Simulation summary

| formula | symmetry | system | theory | remark | result | experiment |
|---|---|---|---|---|---|---|
| wolframite-type zinc tungstate | - | - | GGA-PBE | without LO-TO splitting | ω$_{max}$(Γ) 861 1/cm | highest zone-centre phonon = 906.9 cm⁻¹ (Raman scattering) |
| Mg2GeSe4 | Pnma | - | B3LYP | - | cell volume per atom 25.1 Å3/atom | - |
| HoNiSb | F-43m | - | HSE06, corrected for spin-orbit coupling | 4f levels left out | computed E$_g$^dir 1.46 eV | - |
| ThSi2-type barium digermanide | - | - | r2SCAN-L | - | cell length a 4.788 Å; lattice parameter c 14.730 Å | a = 4.769, c = 14.737 Å (diffraction) |
| Cr3C2 | Pnma | - | rVV10 | - | spin magnetic moment of Cr 0.00 μB; spin magnetic moment of C 0.00 μB | - |
| Cu12Sb4S13 | I-43m | - | r2SCAN, corrected for spin-orbit coupling | - | computed bandgap energy 0.00 eV | - |
| rock-salt tin telluride | - | r²SCAN-relaxed geometry | QSGW | - | computed bandgap energy 0.39 eV | band gap = 0.3 eV (rock-salt, 0 K, direct) |
| rhodium (Rh) | Fm-3m | - | SCAN | - | G$_{iso}$ 171 GPa; isotropic Young's modulus 430 GPa; isotropic Poisson's ratio 0.256; c$_{11}$ 469 GPa; c$_{12}$ 206 GPa; c$_{13}$ 206 GPa | shear modulus = 150 GPa (fcc, 293 K), Young's modulus = 386 GPa (fcc), Poisson's ratio = 0.26 (fcc, 298 K, annealed), C11 = 413 GPa (fcc, 300 K), C12 = 193.5 GPa (single crystal, 300 K) |
| orthorhombic perovskite neodymium gallate | - | - | AM05 | without LO-TO splitting | ω$_{max}$(Γ) 663 1/cm | - |
| cubic pyrochlore Cd$_2$Re$_2$O$_7$ | - | - | r2SCAN+D4 | - | cell length a 10.232 Å | a = 10.226 Å (cubic pyrochlore, 300 K, powder X-ray diffraction) |
| CeRu4Sb12 | Im-3 | - | r²SCAN | - | cell length a 9.327 Å | a = 9.272 Å |
| NaCl-type cerium monosulfide | - | - | PBE+D3 | - | enthalpy of formation -2.11 eV/atom | formation enthalpy = -459.4 kJ/mol (298 K) |
| gold (Au) | Fm-3m | - | optB86b-vdW | - | compression modulus 157 GPa | bulk modulus = 167 GPa |
| tungsten (W) | Im-3m | - | MS2 | - | c$_{33}$ 566 GPa; c$_{44}$ 155 GPa; c$_{66}$ 155 GPa | C44 = 151.5 GPa (single crystal) |
| half-Heusler LuPtBi | F-43m | - | PBE+D3 | - | longitudinal acoustic velocity (v$_L$) 3.47 km/s; transverse sound velocity v$_t$ 1.82 km/s; Debye temperature T$_D$ 211 K | Debye temperature = 190 K (cubic half-Heusler, calorimetric, specific heat) |
| orthorhombic silicon diselenide | - | cell and ions relaxed in r2SCAN+rVV10 | r2SCAN0 | - | computed E$_g$^dir 3.77 eV | - |
| NaCrSi2O6 | C2/c | - | vdW-DF3-opt2 | - | cell length a 9.623 Å; b-axis lattice constant 8.699 Å; lattice parameter c 5.278 Å; angle β between lattice vectors a and c 107.35 degrees | a = 9.579, b = 8.722, c = 5.267 Å (single crystal, 297 K, single-crystal X-ray diffraction, on the paper's own axes) |
| wittichenite (BiCu$_3$S$_3$) | - | - | GGA-PBE | - | enthalpy of formation -0.21 eV/atom | formation enthalpy = -209.9 kJ/mol (298 K, EMF) |
| Zn3P2S8 | P-4n2 | - | revPBE+D3 | - | cell length a 7.612 Å; lattice parameter c 9.062 Å | a = 7.823, c = 9.053 Å (diffraction) |
| hcp zinc | - | - | revPBE+D3 | - | c$_{33}$ 89.2 GPa; c$_{44}$ 50.6 GPa; c$_{66}$ 75.4 GPa | C33 = 61.8 GPa (hexagonal, single crystal, 298 K), C44 = 40 GPa (single crystal), C66 = 67 GPa (hcp, single crystal) |
| full-Heusler Ru$_2$VSi | - | - | SCAN | in its own antiferromagnetic order | net magnetization 0.00 μB/atom | - |
| SrHI$_3$O$_9$ | P2$_1$/c | - | revTPSS | - | cell length a 7.073 Å; b-axis lattice constant 16.221 Å; lattice parameter c 7.390 Å; angle β between lattice vectors a and c 93.25 degrees | - |
| Ca$_3$Al$_2$Si$_3$O$_{12}$ | Ia-3d | - | RPBE | - | ε$_∞$ 3.21 | - |
| γ-germanium nitride | Fd-3m | - | HSEsol | - | cell volume per atom 9.6 Å3/atom | - |